Calculated properties

When GeHfSiZr [Pmmm] is calculated with GGA-PBE (remark: doubtful: it includes the strain energy of another functional's geometry), the ΔH$_f$ is -0.52 eV atom⁻¹. We ran PET-OMat-S (machine-learned potential) on Ag$_2$CSr$_2$Te [P$\bar{6}$m2] and found that its cell volume per atom is 25.5 Å³ per atom. When a freestanding sheet of Re$_2$SSe$_3$ (both in-plane lattice constants changed by +1.5%) is calculated with GGA-PBE, the direction-averaged hole mass m$_h$ (harmonic mean) is 0.950 m_0. We ran LDA on ZnTe [P63mc] and found that its cell volume per atom is 27.7 Å³ per atom. As measured, ZnTe (F-43m) has a volume of 28.22 Å³/atom (diffraction).